First-principles data

| compound | symmetry | system | functional | volume per atom [Å³ per atom] | experiment |
|---|---|---|---|---|---|
| KAuCdTe₂ | P2/c | - | PET-MAD-S 1.6 (machine-learned potential) | 34.7 | - |
| Ca5Pt4 | C2/m | - | MACE-MPA-0 (machine-learned potential) | 24.3 | - |
| K₂CdGeO₄ | I4̄ | - | DFT (r2SCAN) | 16.7 | - |
| TiRhPtCu | Pmmm | - | r2SCAN+D3(BJ)-ATM | 13.7 | - |
| In₂Te₃ | P3m1 | - | r2SCAN+D3(BJ) | 36.8 | In2Te3 (F-43m): volume = 35.18 Å³/atom (diffraction) |
| orthorhombic perovskite MgTiO₃ | - | - | MACE-MPA-0+D3(BJ) (machine-learned potential) | 9.9 | MgTiO3 (R-3): volume = 10.25 Å³/atom (diffraction) |
| Sc4PSe3 | I4/mmm | - | AM05 | 19.4 | - |
| LuInC₃N₆ | R3 | - | hybrid DFT (HSE06) | 14.8 | - |
| In₅AlAs₄Sb₂ | P3m1 | - | SG4 | 29.2 | - |
| Y₅Si₂O₁₂ | C2/m | - | DFT (PBEsol) | 12.0 | - |
| TlSe-type In₀.₅Ga₀.₅Se | - | at 2 GPa | PET-MAD-S 1.6 (machine-learned potential) | 24.4 | - |
| CaPt₂AlSn | P4/nmm | - | AM05 | 19.9 | - |
| C₁₆H₆Cl₂N₄ | P2₁/c | at 3 GPa | r2SCAN+D4 | 9.7 | C16H6Cl2N4 (P21/c) at ambient pressure: volume = 11.69 Å³/atom (296 K, diffraction) |
| Ti₂MnAu₉ | P4/mmm | - | optPBE-vdW | 17.9 | - |
| P₄SeO₇ | P1̄ | at 6 GPa | r2SCAN+D3(BJ) | 12.6 | - |
| ScInSi₂O₇ | Imma | biaxial ε_∥ = -1%, (001) plane | DFT (PBEsol) | 9.2 | - |